With BEEF-vdW, Reuss's bound, as under hydrostatic pressure, we obtain for PbAlO(BO3) [Pnma] a bulk modulus of 56 GPa. With r2SCAN0, we obtain for EuTiO3 [Pm-3m] a bulk modulus of 209 GPa. Experimentally, EuTiO3 (Pm-3m) has a bulk modulus of 180.9 GPa (cubic perovskite, powder, 300 K, high-pressure x-ray diffraction). With r2SCAN+rVV10, we obtain for LiGdF4 [I41/a] a lattice constant a of 5.178 Å and a lattice constant c of 10.931 Å. Calculations on CaC₂ (calcium carbide) [I4/mmm, no. 139] with OFR2 yield a formation energy of -0.10 eV per atom. In experiments on it, the formation enthalpy is -59.8 kJ/mol, or -0.207 eV/atom (C11, 298 K). With vdW-DF2, we obtain for Heusler Ni₂HfAl [Fm3̄m, no. 225] a spin moment of Ni of 0.00 μB. Calculations on TlCr₅Se₈ [C2/m, no. 12] with DFT-PBE yield a volume of 21.3 Å³ per atom. Experiment gives it a volume of 20.76 Å³/atom (diffraction). With r2SCAN0, we obtain for Ta₃N₅ (tantalum(V) nitride) [Cmcm, no. 63] (based on the r2SCAN crystal structure) a theoretical least direct gap of 3.41 eV. With PBE+D3, we obtain for zinc-blende indium phosphide [F4̄3m, no. 216] a bulk modulus of 65 GPa. In experiments on it, the bulk modulus is 72.7 GPa.